{"formula": "NaZnN", "sg": "#129", "xc": "r²SCAN", "net spin moment [μB/atom]": 0.00}
{"formula": "KBaTa2S6", "sg": "P-3m1", "xc": "r²SCAN", "atomic volume [Å3/atom]": 24.4}
{"formula": "NiCr2O7", "sg": "C2", "xc": "r²SCAN+U", "calculated minimum vertical gap between the valence and conduction bands [eV]": 2.45}
{"formula": "NbNiAs", "sg": "#62", "xc": "r²SCAN", "net spin moment [μB/atom]": 0.00}
{"formula": "LiHSO₄", "sg": "#1", "xc": "G0W0 from r²SCAN", "minimum direct gap from r²SCAN-based G₀W₀ [eV]": 10.18, "difference between the direct and fundamental band gaps (G0W0 from r2SCAN) [eV]": 0.15}
{"formula": "MgAlGe", "sg": "P4/nmm", "xc": "r²SCAN", "heat of formation [eV per atom]": -0.05}
{"formula": "LuOs₃Be₂", "sg": "#191", "case": "spin-restricted", "xc": "r²SCAN", "heat of formation [eV per atom]": -0.17}
{"formula": "B7Se2", "sg": "C2", "xc": "a learned potential, which relaxed it where DFT didn't", "MLIP-relaxed volume [Å3/atom]": 10.85, "ΔE_f (MLIP-only relaxation) [eV per atom]": -0.121, "E_hull (ML potential only, no DFT relaxation) [meV atom⁻¹]": 19}
{"formula": "Tl₂PdF₆", "sg": "#225", "xc": "r²SCAN", "heat of formation [eV per atom]": -1.80}
{"formula": "Zr2Rh2Sn", "sg": "P4/mbm", "xc": "r²SCAN", "heat of formation [eV per atom]": -0.82}
{"formula": "FeO", "sg": "#62", "xc": "r²SCAN+U", "maximum local magnetic moment [μ_B]": 3.30, "magnetization [T]": 0.00, "energy advantage of parallel spin alignment over the best alternative arrangement [meV per magnetic atom]": -71, "experiment": "FeO (Fm-3m): ordered moment 4.03 μB (for Fe, for the composition Fe₀.₉₉O, at 8 K, by neutron diffraction, on a powder)"}
{"formula": "CrV2I6", "sg": "C2/m", "xc": "HSE", "calculated E_gap [eV]": 2.04}